* AlB3N3P (R3m): DFT-r2SCAN lowest ω_opt(Γ) (< 0 if imaginary) 151.0 cm⁻¹
* intermetallic La3HfSc2Ga6 (Cmmm, orthorhombic): PET-MAD-S 1.6 (machine-learned potential) (remark: doubtful: the cell and its end members may not have kept one structure) mixing energy relative to LaScGa2 and LaHfGa2 in the P4/mmm structure 5.292 meV atom⁻¹
* Ca2Rh2Zn (Immm): PET-OMAD-S (machine-learned potential) Hill-averaged shear modulus GH 28.33 GPa, Hill-averaged Young's modulus 76.18 GPa, νH 0.344, vL (polycrystal) 4.486 km/s, vt (polycrystal) 2.185 km/s, elastic-constant Debye temperature TD 270.8 K
* MgLu2HfO6 (R-3): r²SCAN+D3(BJ)-ATM CBM effective mass 0.50 mₑ
* intermetallic HfTi2Mg (P4/mmm, tetragonal): DFT-HSE06 formation energy per atom 0.2 eV/atom
* lanthanum zirconium silicide LaZrSi (P4/nmm, tetragonal): DFT-HSE06 density of states within about 0.2 eV of the Fermi energy 1.039 states/eV per atom
* Ge3Si11 (R3m, rhombohedral), +1.6% axial strain in the [1-100] direction: DFT-r2SCAN calculated minimum direct band gap 1.347 eV
* zinc-blende ZnS (F-43m), -2% biaxial strain in the (110) plane: DFT-PBEsol volume per atom 19 Å3/atom [lab value: unstrained ZnS (F-43m): volume 20.51 Å³/atom (diffraction)]
* In2Al2SbAs3 (P-4m2, tetragonal), -0.75% axial strain in the [001] direction: DFT-HSE06 calculated band-gap energy 1.1 eV
* lithium hafnium nitride LiHf2N3 (P-3m1, trigonal): PET-OMAD-S (machine-learned potential) bulk modulus B 145 GPa
* FrRbK2OI2 (I4mm, tetragonal): DFT-r2SCAN (remark: without LO-TO splitting) highest Γ-point phonon frequency 267 cm⁻¹
* AlCl2I (C2/m), on the lattice of GaCl2I: evGW0@r²SCAN calculated minimum direct band gap 6.983 eV
* diamond (C), [110]–[001] shear strain: +4.5%: DFT (LDA) total energy per atom referenced to zero strain 20.65 meV atom⁻¹, shearing stress (τ) 26.37 GPa
* Ti2Ru2C3N (Cmmm, orthorhombic), cell parameters taken from Ti2Nb2C3N: DFT-PBEsol density of states within about 0.2 eV of the Fermi energy 0.665 states/eV per atom
* strontium nickel phosphide SrNiP (P-6m2, hexagonal): HISS (remark: without LO-TO splitting) highest Γ-point phonon frequency 338 cm⁻¹
* intermetallic Sc4RuIr3 (I4/mmm, tetragonal): DFT-r2SCAN formation energy per atom -1.0 eV/atom
* CdMg2S2Se (R3m): DFT-PBEsol (remark: without LO-TO splitting) highest Γ-point phonon frequency 336 cm⁻¹
* TaMoVCrC2 (P4mm), -2% uniaxial strain along [110]: DFT-r2SCAN density of states within about 0.2 eV of the Fermi energy 0.510 states/eV per atom, total energy per atom referenced to zero strain 8.729 meV atom⁻¹, uniaxial stress σ (positive in tension) -12.14 GPa
* niobium phosphide NbP (Cmcm, orthorhombic): PET-OMat-S (machine-learned potential) formation energy per atom -0.8 eV/atom
* NaAu (Cmcm): DFT-PBEsol formation energy per atom -0.2 eV/atom
* intermetallic TaMn4Ru (F-43m, cubic), under biaxial strain of +1% in the (111) plane: DFT-PBEsol density of states within about 0.2 eV of the Fermi energy 0.973 states/eV per atom, total energy per atom referenced to zero strain 3.953 meV atom⁻¹, average in-plane stress (σxx + σyy)/2 (tensile > 0) 5.176 GPa
* CuAl7 (Cmmm): r²SCAN+D3(BJ)+SOC volume per atom 15 Å3/atom
* lanthanum palladium silicide LaPdSi (P-6m2, hexagonal): DFT-r2SCAN volume per atom 23 Å3/atom
* I2BrF (C2/m, monoclinic): PET-MAD-S 1.6+D3(BJ) (machine-learned potential) bulk modulus B 8 GPa